Computed values

CsGeBi [C2221, orthorhombic] (temperature: 300) was studied in Boltzmann equation in PET-MAD, on a structure that the potential relaxed and DFT didn't, where its mean width of the phonons, as a share of their frequency, at 300 K by the Boltzmann equation in a learned potential equals 8.10 %.

Within DFT (r2SCAN), B5CN4 [I-4m2, tetragonal] is found to have a computed band gap of 0.0 eV.

The (102) facet of AcHO [P4/nmm, tetragonal] was studied in DFT (r2SCAN), where its surface energy equals 0.7 J/m2.

VO [Cmcm, orthorhombic] was studied in r2SCAN+U, where its bulk modulus equals 183 GPa.

The (10-13) facet of ScBeSi [P63/mmc, hexagonal] was studied in r2SCAN+rVV10, where its work function equals 4.0 eV.

Ta3Pd2Se [P4/nmm] was studied in r2SCAN, with independent particles, where its film's extinction coefficient k at 248 nm equals 2.50 and its film's refractive index n at 248 nm equals 2.39.

Within linear response in r2SCAN, Ti2CN [R-3m, rhombohedral] is found to have an electron-phonon coupling λ of 0.46.

Within DFT (r2SCAN), Mg2Hf(CN2)N2 [P-3m1, trigonal] is found to have a density of 5.61 g/cm³, an energy above competing phases of 13 meV/atom and a cohesive energy of 5.77 eV/atom.

Within TASK, In2SeS2 [P-3m1, trigonal] is found to have a computed excess of the least direct gap over the band gap in TASK of 0.49 eV.

Y2O2S [Immm, orthorhombic] was studied in hybrid DFT (HSE06), where its volume equals 19 Å³/atom.

Within Boltzmann equation in PET-MAD, on a structure that the potential relaxed and DFT didn't, PtSe2 [Fd-3m, cubic] (temperature: 300) is found to have a mean lattice thermal conductivity at 300 K by the Boltzmann equation in a learned potential of 15.52 W/(m K), a lattice thermal conductivity in its best direction at 300 K by the Boltzmann equation in a learned potential of 15.52 W/(m K), a lattice thermal conductivity in its worst direction at 300 K by the Boltzmann equation in a learned potential of 15.52 W/(m K), a ratio of the best direction's lattice thermal conductivity to the worst's at 300 K by the Boltzmann equation in a learned potential of 1.00, a mean lattice thermal conductivity with one isotope of each element at 300 K by the Boltzmann equation in a learned potential of 16.20 W/(m K) and a mean width of the phonons, as a share of their frequency, at 300 K by the Boltzmann equation in a learned potential of 0.36 %. Measurements on PtSe2 (P-3m1) find a thermal conductivity of 4.6 W/(m K) (give or take 0.7, along c, at room temperature, by frequency-domain thermoreflectance, on a bulk crystal).

Within DFT (r2SCAN), Ca4LaBiTa2O12 [R3] is found to have a computed band gap of 3.6 eV.

Within hybrid DFT (HSE06), TlMn2InTe4 [Ima2, orthorhombic] is found to have a computed band gap of 2.0 eV.

Within phonons at Γ and the response to a field (r2SCAN), Ba2Pb3O8 [C2/m, monoclinic] (temperature: 900, bands: hse06, carriers: electrons, doping: 19) is found to have a static permittivity, as AMSET was given it of 11.7 and a polar phonon's effective energy of 48 meV.

LiAuGa2Te4 [I-4, tetragonal] was studied in r2SCAN+rVV10, where its lattice thermal conductivity in its best direction at 300 K by the Boltzmann equation in r2SCAN equals 0.72 W/(m K).

Within DFT (r2SCAN), the (10-1) surface of Sm2Au9Al3 [C2/c] is found to have a surface energy of 1.1 J/m2.

Within r2SCAN+U, VBO4 [I-4] is found to have a net magnetic moment of 0.0 μB/atom.

NaLiBeF4 [Pnma] was studied in DFT (r2SCAN) (remark: without LO-TO splitting), where its highest zone-center phonon frequency equals 892 cm-1.

ScZr6N8 [Fm-3m, cubic] was studied in DFT (r2SCAN), where its volume equals 12 Å³/atom.

SrCaHgAs2 [Cmc21, orthorhombic] (temperature: 300) was studied in Boltzmann equation in PET-MAD, on a structure that the potential relaxed and DFT didn't, where its mean lattice thermal conductivity at 300 K by the Boltzmann equation in a learned potential equals 0.86 W/(m K), its lattice thermal conductivity in its best direction at 300 K by the Boltzmann equation in a learned potential equals 1.22 W/(m K), its lattice thermal conductivity in its worst direction at 300 K by the Boltzmann equation in a learned potential equals 0.53 W/(m K), its ratio of the best direction's lattice thermal conductivity to the worst's at 300 K by the Boltzmann equation in a learned potential equals 2.31, its mean lattice thermal conductivity with one isotope of each element at 300 K by the Boltzmann equation in a learned potential equals 0.86 W/(m K) and its mean width of the phonons, as a share of their frequency, at 300 K by the Boltzmann equation in a learned potential equals 3.79 %.

cubic BAs was studied in G0W0 with the Wannier-Mott model (from r2SCAN) (remark: estimated for the indirect exciton, with the direct one at 4.27 eV, and with the binding by the Wannier-Mott model), where its computed optical gap by G0W0 and the Bethe-Salpeter equation equals 2.05 eV. When it is measured, the band gap is 1.82 eV (zincblende).

Zn3P2 [I-42d] was studied in DFT (r2SCAN), where its net magnetic moment equals 0.0 μB/atom.

The (0001) facet of BaNi2Ge [P63/mmc, hexagonal] (another termination, nonmagnetic calculation) was studied in DFT (r2SCAN), where its surface energy equals 1.0 J/m2.

Pb15Ti16SnO48 [P4mm] was studied in DFT (r2SCAN), where its volume equals 13 Å³/atom.

Sr3Pt3As2 [R-3m, rhombohedral] was studied in hybrid DFT (HSE06), where its computed band gap equals 0.0 eV.

Ru2Ir [Cmcm, orthorhombic] was studied in DFT-PBEsol, where its net magnetic moment equals 0.0 μB/atom.

Within r2SCAN+rVV10, MgCdZn2Se4 [I-42m, tetragonal] is found to have a volume of 25 Å³/atom.

Within DFT (r2SCAN), TaMo2Si6 [C222, orthorhombic] is found to have a net magnetic moment of 0.0 μB/atom.

The (111) facet of Pt5Ga3 [Cmmm, orthorhombic] was studied in DFT (r2SCAN), where its surface energy equals 1.4 J/m2.

Sr2MgSbO6 [Fm-3m] was studied in DFT (r2SCAN), where its shear modulus equals 70 GPa and its Young's modulus equals 179 GPa.

Cu2HfTe3 [C2/m] was studied in hybrid DFT (HSE06) (remark: without spin-orbit coupling), where its computed band gap equals 0.3 eV.

Within r2SCAN's bands fitted to HSE06's (with spin-orbit coupling), Ag2ZnGeTe4 [Pc, monoclinic] (temperature: 900, bands: hse06, carriers: holes, doping: 19) is found to have a band gap of the bands used, in HSE06 with spin-orbit coupling of 0.82 eV.